{"compound": "Cu2InBS4", "space_group": "I-4", "method": "r2SCAN+rVV10", "magnetization M [μB per atom]": 0.00}
{"compound": "magnesium germanium arsenide (MgGeAs2)", "space_group": "I-42d, no. 122", "system": "bismuth substituting for germanium", "method": "r2SCAN, against HSE06's band edges", "defect donor level below the conduction band edge [eV]": 0.74, "acceptor transition level relative to the valence band maximum [eV]": 1.26, "depth of the defect's deepest level from the nearer band edge [eV]": 0.74}
{"compound": "TbNi2Ge2", "space_group": "I4/mmm", "system": "(105) surface, no spin", "method": "r2SCAN", "vacuum work function [eV]": 3.90}
{"compound": "ordered NbGa1.5Al1.5", "space_group": "P-4m2, no. 115", "system": "(112) slab", "method": "r2SCAN", "E_ads(F) from r2SCAN [eV]": -1.751}
{"compound": "BaIr2Si2", "space_group": "P2_1/c, no. 14", "system": "(110) slab", "method": "RPBE", "E_ads(N) from RPBE [eV]": 0.07}
{"compound": "Pd8Te", "space_group": "I4/mmm, no. 139", "system": "(301) slab", "method": "RPBE", "E_ads(O) from RPBE [eV]": 1.415, "DFT-RPBE OOH adsorption energy [eV]": 4.07, "energy of adsorption of O minus that of OOH using the Hammer–Hansen–Nørskov revised PBE (RPBE) functional [eV]": -2.66}
{"compound": "ordered Hf0.875Zr0.125O2", "space_group": "P-1, no. 2", "method": "r2SCAN", "elongation of the equilibrium crystal shape": 1.1, "equilibrium morphology flatness": 1.06, "fraction of the Wulff shape covered by the predominant {hkl} family [%]": 15, "Wulff-averaged surface energy [J/m2]": 1.50, "formation energy E_f of 5 nm NPs [eV per atom]": -3.652, "equilibrium crystal shape (ECS) sphericity Ψ": 0.915}
{"compound": "Cu2MgIn2S5", "space_group": "Cm, no. 8", "method": "HSE06", "magnetization M [μB per atom]": 0.00}
{"compound": "NiCrTe2", "space_group": "P2_1/c, no. 14", "method": "r2SCAN+rVV10", "site magnetic moment (max.) [μ_B]": 3.10, "spontaneous magnetization [T]": 0.00, "abs((N_↑ − N_↓)/(N_↑ + N_↓)) at EF [%]": 0.00, "energy of the lowest non-ferromagnetic order relative to the ferromagnetic state [meV per magnetic atom]": -44}
{"compound": "AgUBr6", "space_group": "C2, no. 5", "method": "r2SCAN+rVV10", "remark": "the magnetic order is undecided", "site magnetic moment (max.) [μ_B]": 1.22, "spontaneous magnetization [T]": 0.00, "energy of the lowest non-ferromagnetic order relative to the ferromagnetic state [meV per magnetic atom]": 0.0}
{"compound": "Tl2Cu2SnS4", "space_group": "Ibam, no. 72", "method": "PBEsol", "density ρ [g/cm³]": 6.59, "formation energy ΔEcp relative to the most competing phases [meV atom⁻¹]": 44, "DOS at EF [per eV per atom]": 0.02}
{"compound": "Ti4O", "space_group": "P312, no. 149", "method": "r2SCAN", "magnetization M [μB per atom]": 0.00}
{"compound": "Sr2LuRuO6", "space_group": "P2_1/c, no. 14", "system": "(11-1) slab", "method": "r2SCAN", "surface energy [J/m2]": 1.25}
{"compound": "CoPt7N16", "space_group": "R-3, no. 148", "method": "r2SCAN", "ΔEf [eV per atom]": 0.35}
{"compound": "InGeTe", "space_group": "R-3m, no. 166", "system": "neutral tellurium vacancy, Te-rich", "method": "r2SCAN+rVV10", "formation enthalpy [eV]": 1.92}
{"compound": "ZnGa2SnN4", "space_group": "I-42m, no. 121", "method": "r2SCAN", "bulk modulus B0 [GPa]": 173}
{"compound": "Cs3LaI6", "space_group": "P42/m", "method": "PBEsol, at the ground state's structure", "Ce(III) 5d level depth below EC (est.) [eV]": 0.77}
{"compound": "SrCo2Al9", "space_group": "P6/mmm, no. 191", "method": "r2SCAN", "density ρ [g/cm³]": 3.59, "formation energy ΔEcp relative to the most competing phases [meV atom⁻¹]": -53, "atomisation energy per atom [eV per atom]": 4.03, "DOS at EF [per eV per atom]": 0.13, "expt.": "density = 3.49 g/cm³ (single crystal, measured density)"}
{"compound": "Mn3Ni9In3Al", "space_group": "Pm-3m", "method": "r2SCAN", "mean atomic volume [Å³ per atom]": 13.0}
{"compound": "ordered Mo3Ge0.25Si0.75", "space_group": "Pmmm, no. 47", "method": "r2SCAN", "modulus of rigidity [GPa]": 138, "elastic modulus [GPa]": 352}
{"compound": "scandium digermanide (ScGe2)", "space_group": "Cmcm, no. 63", "system": "dilute Ca solute", "method": "r2SCAN", "Ca solution enthalpy [eV]": -0.61, "solution energy of Ca at the solubility limit [eV]": 1.07, "volume change per Ca solute atom [Å³]": 10.6, "Ca–vacancy binding energy [eV]": 0.26}
{"compound": "KSn3Te4", "space_group": "Cmmm, no. 65", "system": "(010) slab", "method": "r2SCAN+rVV10", "vacuum work function [eV]": 4.46}
{"compound": "Cd7ZnTe8", "space_group": "F-43m", "method": "r2SCANh", "ΔEf [eV per atom]": -0.61}
{"compound": "Sc2OsZn", "space_group": "Fm-3m, no. 225", "method": "r2SCAN+rVV10", "density ρ [g/cm³]": 8.43, "formation energy ΔEcp relative to the most competing phases [meV atom⁻¹]": 22, "atomisation energy per atom [eV per atom]": 5.14, "DOS at EF [per eV per atom]": 0.45}
{"compound": "Ba2GeAs2", "space_group": "P2_1/c, no. 14", "method": "r2SCAN", "density ρ [g/cm³]": 5.18, "formation energy ΔEcp relative to the most competing phases [meV atom⁻¹]": -15, "atomisation energy per atom [eV per atom]": 3.83}
{"compound": "InCr(BO3)2", "space_group": "R-3, no. 148", "method": "r2SCAN+U+rVV10", "ΔEf [eV per atom]": -2.46}
{"compound": "Ti10O13", "space_group": "C2/m, no. 12", "system": "(205) slab", "method": "r2SCAN", "vacuum work function [eV]": 2.29}
{"compound": "ordered Mg0.75Cd0.25Se", "space_group": "P-43m, no. 215", "method": "the study of doping limits (r2SCAN+rVV10, against HSE06's band edges)", "p-type pinning energy relative to the VBM [eV]": 0.26, "n-type doping limit below the conduction band minimum [eV]": -0.26, "higher of the two doping limits, each measured into the gap from its band edge [eV]": 0.26}
{"compound": "Pb2MgO5", "space_group": "Cmcm, no. 63", "method": "r2SCAN", "mean atomic volume [Å³ per atom]": 14.6}
{"compound": "ordered PrTe0.5S0.5", "space_group": "R3m, no. 160", "method": "r2SCAN+rVV10", "bulk modulus B0 [GPa]": 75}
{"compound": "MgHfN2", "space_group": "I41/amd", "method": "r2SCAN", "mean atomic volume [Å³ per atom]": 11.2}
{"compound": "Y2OS2", "space_group": "P21/c", "method": "r2SCAN+D4", "mean atomic volume [Å³ per atom]": 19.1, "expt.": "volume = 19.20 Å³/atom (293 K, diffraction)"}